First-principles data

According to B1WC, TeAsI (C2/m) has a calculated band gap of 1.05 eV.
At the r²SCAN+D3(BJ) level, CTe2 (P42/mnm) (remark: doubtful: two programs disagree under rVV10) shows a calculated band gap of 0.90 eV.
At the DFT-HSE06 level, Al5As4In2P3 (R3m) (pressurized to 3 GPa) shows a calculated band gap of 1.37 eV.
According to HSE06+D3, C10H10Br6IN2P (C2/m) (pressurized to 3 GPa) has a calculated band gap of 1.37 eV.
According to DFT-r2SCAN, CrZn (P4/mmm) (remark: not the ground state; doubtful) has a calculated band gap of 0.00 eV.
At the DFT-HSE06 level, Al2Mg3O6 (R3m) shows a calculated band gap of 5.42 eV.
At the MS2 level, Co2NiSi5Ti (P3m1) shows a calculated band gap of 0.00 eV.
According to HSE12, Ru7Co (Fm-3m) (+1.6% biaxial strain in the (001) plane) has a calculated band gap of 0.00 eV.
At the DFT-HSE06 level, Lu6O3N2 (C2/m) (+0.75% biaxial strain in the (100) plane) shows a calculated band gap of 0.00 eV.
According to MS-PBEl, ordered Ga0.5Al0.5As0.125P0.125Sb0.75 (Cm) has a calculated band gap of 0.00 eV.
According to DFT-HSE06, InMnZr2 (P4/mmm) has a calculated band gap of 0.00 eV.
At the DFT-HSE06 level, BaSe3Ti (P3m1) (at the lattice parameters of BaTiS3) shows a calculated band gap of 1.02 eV. In experiments on unstrained BaSe3Ti (P31c), the band gap is 0.2 eV (lowest absorption edge in polarised infrared transmission).
At the DFT-PBEsol level, Al2FeTa6 (P-62m) (at the lattice parameters of Zr6FeAl2) shows a calculated band gap of 0.00 eV.
At the HSE12 level, MoRu3Si2 (P4/mmm) shows a calculated band gap of 0.00 eV.
At the DFT-HSE06 level, Ga3In2N2Sb3 (R3m) shows a calculated band gap of 0.00 eV.
At the LAK level, Ga2B2P3Sb (R3m) (+3% biaxial strain in the (0001) plane) shows a calculated band gap of 0.72 eV.